Compound & Symmetry & System & Method & Remark & Result & lab value \\
\hline
HfIr8 & I4/mmm & - & DFT (LDA) & - & density of states within about 0.2 eV of the Fermi energy 1.100 states/eV per atom & - \\
monoclinic CrPt$_3$Se$_8$ & C2/m & - & r²SCAN+rVV10 & - & net magnetic moment μ 0.2 μB per atom & - \\
rhombohedral LiLuS$_2$ & R$\bar{3}$m & ε$_{biax}$ = -4.5% in the (0001) plane, all other strains zero & TM & - & harmonic mean of the directional hole effective masses 0.519 m_e; E$_{strained}$ − E$_{unstrained}$ 49.33 meV per atom; mean in-plane normal stress in the tension-positive convention -9.472 GPa & - \\
monoclinic CdZn$_3$SSe$_3$ & Cm & - & DFT-PBEsol & - & volume 23 Å³ per atom & - \\
rhombohedral SnSc$_6$Te$_{10}$ & R$\bar{3}$m & biaxially strained by -1.5% in the (0001) plane & HSE06+D3 & - & strain along the (0001) plane normal 0.858 % & - \\
trigonal SnZnS$_2$ & P3m1 & - & PET-MAD-S 1.6+D3(BJ) (machine-learned potential) & - & single-crystal elastic constant C44 13.13 GPa; VRH Poisson's ratio 0.255 & - \\
N2S7 & P-1 & - & HSE06+D3(BJ) & - & calculated energy gap 3.0 eV & - \\
rhombohedral MgLa$_2$TaO$_6$ & R$\bar{3}$ & - & LAK & doubtful: it includes the strain energy of another functional's geometry & E$_f$ -3.4 eV/atom & - \\
monoclinic SBN50 & P2/m & biaxially strained by -2.4% in the (100) plane & PET-OMat-S (machine-learned potential) & - & E$_{strained}$ − E$_{unstrained}$ 8.104 meV per atom; mean in-plane normal stress in the tension-positive convention -3.706 GPa & - \\
WNi4 & I4/m & +3% biaxial strain in the (110) plane & PET-OMAD-S (machine-learned potential) & - & volume 12 Å³ per atom & unstrained WNi4 (I4/m): volume 11.67 Å³/atom (diffraction) \\
tetragonal HfNbV$_2$N$_4$ & P4/mmm & - & PET-OMat-S (machine-learned potential) & - & lowest ω$_{opt}$(Γ) (< 0 if imaginary) -67.71 cm-1 & - \\
ZrTaNb6 & Amm2 & +2.4% shear strain between [001] and [010] & AM05 & - & density of states within about 0.2 eV of the Fermi energy 1.526 states/eV per atom & - \\